Simulation summary

Calculations on V$_{3}$Ag$_{3}$O$_{8}$ (space group P$\bar{3}$, no. 147) with DFT-PBE yield an average volume per atom of 13.8 Å³/atom. Calculations on Ca3BrCl2F3 (space group C2/m) with DFT-PBE yield an average volume per atom of 20.9 Å³/atom. Calculations on In$_{3}$Rh$_{2}$La (space group P6/mmm, no. 191) with DFT-r2SCAN yield an average volume per atom of 21.7 Å³/atom. Calculations on silver(III) fluoride (space group R$\bar{3}$c, no. 167) with r²SCANh yield an average volume per atom of 14.2 Å³/atom. With DFT-r2SCAN, we obtain for KRbO (space group P$\bar{6}$2m, no. 189) an average volume per atom of 21.2 Å³/atom. With r²SCAN+U, we obtain for ferric fluoride (space group Immm, no. 71) an average volume per atom of 16.9 Å³/atom. Measurements on FeF3 (R-3c) find a volume of 12.98 Å³/atom (diffraction). With HSEsol, we obtain for NbKO$_{2}$ (space group P6$_{3}$/mmc, no. 194) an average volume per atom of 12.2 Å³/atom. Calculations on ordered Cs$_{1.5}$K$_{0.5}$VO$_{3}$F (space group P$\bar{3}$m1, no. 164) with r²SCAN+rVV10 yield an average volume per atom of 20.2 Å³/atom.